Computed values

Compound, Space group, System, Theory, Result, experimental value
monoclinic LiYO2, -, -, the Bethe-Salpeter equation (on r2SCAN's bands), total oscillator strength of the first bright exciton 0.56 per nm³; height of the lowest singlet exciton above the lowest triplet 34.2 meV; best-polarised oscillator strength of the first bright exciton 1.7 per nm³; binding energy of the lowest singlet exciton by the Bethe-Salpeter equation 0.468 eV; height of the first bright exciton above the lowest singlet 0.000 meV; separation of the lowest singlet from the first that isn't dark 0.000 meV, -
Sr3PbO4, "Pm-3m, no. 221", -, r2SCAN+rVV10, theoretical band gap 1.79 eV, -
Na5(HPO4)(PO4), "Pm, no. 6", -, r2SCAN, density 2.49 g/cm³; cohesive energy 4.55 eV/atom, -
Y2MgGe2, P4/mbm, -, "r2SCAN, from the optical spectrum", plasma energy of the free electrons 2.69 eV, -
lithium metagermanate (Li2GeO3), "P6_1, no. 169", -, evGW0, theoretical band gap 7.00 eV, "Li2GeO3 (phase not stated): optical gap = 6.0 eV (approximate value, photoluminescence)"
AlAsF6, "R-3, no. 148", -, r2SCAN, net magnetic moment 0.00 μB per atom, -
Ba6ZnSn3Nb2O18, "I4/mmm, no. 139", carriers: holes, HSE06, "hole mass in HSE06, in the lightest direction 0.47 mₑ; density-of-states mass of the holes in HSE06 1.36 mₑ; assured density-of-states mass of the holes in HSE06 1.36 mₑ; complexity factor of the holes in HSE06 2.7; assured complexity factor of the holes in HSE06 2.7; least vertical distance from the holes' band to the next, near its edge, in HSE06 0.53 eV", -
SrPtSb, "P-6m2, no. 187", -, r2SCAN, resistivity at 300 K 25.8 μΩ cm, -
Na6MgCH4I8, "Imm2, no. 44", -, r2SCAN, net magnetic moment 0.00 μB per atom, -
Sr3Ge3H2, "C2/m, no. 12", -, r2SCAN+rVV10, "spin polarisation of the current, negative for the minority spin 0.0 %; root-mean-square Fermi velocity 6.10 10⁵ m/s; lowest plasma frequency of any direction 0.12 eV; resistivity times mean free path 83.9 10⁻¹⁶ Ω m²; resistivity times mean free path, along the best axis 28.6 10⁻¹⁶ Ω m²; highest plasma frequency 3.24 eV", -
sodium bismuth sulfide (NaBiS2), "C2/c, no. 15", -, "r2SCAN, of the electrons alone, at long wavelengths", refractive index 3.056; birefringence 0.627, -
Bi2HgSn2F4, "I4/mmm, no. 139", -, HSE06 with spin-orbit coupling, band gap by HSE06 with spin-orbit coupling 0.00 eV; topological band gap by HSE06 0.00 eV, -
RuAsTe, "P2_1/c, no. 14", -, r2SCAN, static dielectric constant 25.6, -
MgPt, P4/mmm, -, PBEsol, "phonon-limited resistivity at 300 K along the best direction, with spin-orbit coupling 2.56 μΩ cm; ratio of the highest to the lowest resistivity by direction, with spin-orbit coupling 1.31; phonon-limited resistivity at 77 K by Ziman's formula, with spin-orbit coupling 0.58 μΩ cm; rise of the phonon-limited resistivity with temperature at 300 K, with spin-orbit coupling 0.356 % per K; Drude lifetime of the electrons at 300 K, with spin-orbit coupling 35.1 fs; plasma energy in PBEsol, with spin-orbit coupling 6.77 eV", -
Au3In, "Pmmn, no. 59", -, r2SCAN, density 15.92 g/cm³; energy above competing phases -1 meV/atom; cohesive energy 3.28 eV/atom; states at Fermi level 0.29 per eV per atom, -
La4GeI5, "C2/m, no. 12", -, r2SCAN+rVV10, volume 38.3 Å³ per atom, -
zirconium titanate (ZrTiO4), "I-4m2, no. 119", -, r2SCAN, formation energy -3.48 eV per atom, "ZrTiO4 (orthorhombic alpha-PbO2 type, disordered, Pbcn): formation enthalpy = -2015 kJ/mol (powder, 298 K, oxide-melt solution calorimetry with tabulated oxide enthalpies)"
CsCd5Tl4, "P-3m1, no. 164", -, r2SCAN, volume 31.6 Å³ per atom, -
LiScBe2Ge2, "P6_3/mmc, no. 194", -, r2SCAN, density 4.12 g/cm³; energy above competing phases 63 meV/atom; cohesive energy 3.87 eV/atom; states at Fermi level 0.20 per eV per atom, -
KAlSi2O6, I41/a, -, r2SCAN+rVV10, volume 14.4 Å³ per atom, volume = 14.43 Å³/atom (diffraction)
Mg2PtTe2I4, "P-3m1, no. 164", -, r2SCAN, "holes' distance to the next band at their edge 0.66 eV; electrons' least distance to the next band, among the states near their edge 0.38 eV; holes' least distance to the next band, among the states near their edge 0.27 eV; mean hole mass within the layers in r2SCAN 0.77 mₑ", -
B2 YZn, -, -, "PBEsol, quasi-harmonic to first order", mean linear thermal expansion at 300 K by PBEsol 11.7 10⁻⁶/K; mean linear thermal expansion from 300 to 1000 K by PBEsol 11.9 10⁻⁶/K; mean Grüneisen parameter at 300 K by PBEsol 1.22; thermal pressure coefficient at 300 K by PBEsol 2.31 MPa/K, -
AgPo2, "Pa-3, no. 205", -, r2SCAN, net magnetic moment 0.00 μB per atom, -
Cr2SeS, C2, -, r2SCAN, density 4.93 g/cm³; energy above competing phases 39 meV/atom; cohesive energy 3.88 eV/atom, -